First-principles data

We ran r²SCAN+rVV10 on cesium zirconate(100) surface in Cmcm and found that its ionization potential (IP) is 3.68 eV.
We ran DFT (r2SCAN) on ordered Hg0.25Zn0.75S(010) surface in Pmn2_1 and found that its ionization potential (IP) is 6.10 eV.
When Hf3Ba3KO8F3(001) surface in P4/nmm is calculated with r²SCAN+rVV10, the ionization potential (IP) is 4.08 eV.
When MgAc2GeO6(10-14) surface in R-3 is calculated with DFT (r2SCAN), the ionization potential (IP) is 6.13 eV.
When the (001) surface of SnS2 in Pnma is calculated with r²SCAN+rVV10, the ionization potential (IP) is 6.17 eV. Experiment gives SnS2 (2H polytype, hexagonal layered, P-3m1) an ionisation energy of 6.44 eV (single crystal, (001) face, 300 K, XPS valence band and secondary electron cut-off).
When Cu2CaO4(211) surface in I4_1/a is calculated with DFT (r2SCAN), the ionization potential (IP) is 5.61 eV.
When ZnLi2Se2(010) surface in Pmn2_1 is calculated with r²SCAN+rVV10, the ionization potential (IP) is 5.06 eV.
When the (001) surface of BaWS4 in Pnma is calculated with r²SCAN+rVV10, the ionization potential (IP) is 6.21 eV.
When Ca2LaReO12P2(100) surface in I4_1/amd is calculated with DFT (r2SCAN), the ionization potential (IP) is 6.75 eV.
When the (100) surface of Mg5Bi2Te2 in P-4m2 is calculated with r²SCAN+rVV10, the ionization potential (IP) is 4.81 eV.
When the (11-20) surface of Rb3LaIrO6 in R-3c is calculated with DFT (r2SCAN), the ionization potential (IP) is 3.36 eV.
We ran r²SCAN+U+rVV10 on Nb3CuO8(001) surface in P2_1/m and found that its ionization potential (IP) is 6.67 eV.